Calculated properties

| crystal | symmetry | system | theory | calculated bandgap energy [eV] | measured |
|---|---|---|---|---|---|
| indium gallium aluminum arsenide (In2GaAlAs4) | Cm | (0 1 0) surface plane, slab thickness = 10.4 Å | PBEsol | 0.8 | - |
| BaPCl | Cc | (0 1 0) surface plane, slab thickness = 4.7 Å | HSE06@PBE | 2.0 | - |
| Zn2SiO4 | Pbam | - | PBE+D3(BJ) | 2.4 | Zn2SiO4 (willemite, R-3): band gap = 5.4 eV |
| wurtzite AlP | P63mc | - | PBE+D3 | 1.9 | AlP (phase not stated): band gap = 2.5 eV (at 0 or 4 K) |
| Al2O3 | R-3 | (11-20) surface, 9.6 Å film | HSE06@PBE | 5.5 | bulk Al2O3 (phase not stated): band gap = 8.85 eV (perpendicular orientation) |
| zirconium titanium tin sulfide (ZrTiSn2S8) | P2 | sheet, 2L | LDA | 0.6 | - |
| yttrium thallium bromide (YTlBr4) | Cmmm | - | HSE06@PBE | 3.9 | - |
| beryllium zinc oxide (BeZnO2) | I-42d | - | HSE06@PBE | 4.5 | - |
| MgZnSi2O6 | R3 | - | LDA | 4.3 | - |
| SbGaSe2Te | R3m | sheet, 2L | WC | 0.0 | - |
| Sr2SnBiP2 | P4mm | (110) surface, 9.4 Å film | PBE | 0.0 | - |
| tin germanide (Sn3Ge) | P-4m2 | - | r2SCAN | 0.0 | - |
| Ta3NbC2S4 | - | sheet | r2SCAN | 0.0 | - |
| anatase-type ZrO2 | - | (1 1 0) surface plane, slab thickness = 7.1 Å | PBE | 3.3 | bulk ZrO2 (phase not stated): band gap = 5.8 eV (indirect) |
| PbFCl-type ZrOS | - | (1 0 1) surface plane, slab thickness = 9.3 Å | r²SCAN+D3(BJ)-ATM | 1.6 | - |
| CsVF4 | P-62m | - | LDA | 0.0 | - |
| Ga3PAsSb | Cm | (0 1 0) surface plane, slab thickness = 8.2 Å | PBE0@PBE | 2.3 | - |
| gallium aluminum nitride (GaAl5N6) | P31m | - | GLLB-SC | 5.6 | - |
| Ga2TeSe | R3m | sheet, 2L | HSE06@PBE | 1.6 | GaTe0.5Se0.5 (alloy, monoclinic, C2/m): band gap = 1.8 eV (nanostructure, photoluminescence) |
| Cd2AsBr | P3m1 | (11-20) surface, 8.3 Å film | PBE+D3(BJ) | 0.4 | - |
| hexagonal WSi2 | P6222 | (0001) surface plane, slab thickness = 13.3 Å | PBE | 0.0 | WSi2 (hexagonal, P6222): band gap = 0.4 eV (film, resistivity vs temperature) |
| gallium nitride (GaN) | - | (001) film, ~8 Å thick, outermost Ga replaced by Al | PBEsol | 2.2 | - |
| tungsten molybdenum sulfide (W3MoS8) | Cm | - | PBE+D3(BJ) | 0.9 | Mo0.25W0.75S2 (alloy, P63/mmc): band gap = 2.27 eV (1 layer, 300 K, scanning tunnelling spectroscopy) |
| HfZrTi2O8 | I-4 | - | GW (G₀W₀@PBE) | 4.9 | - |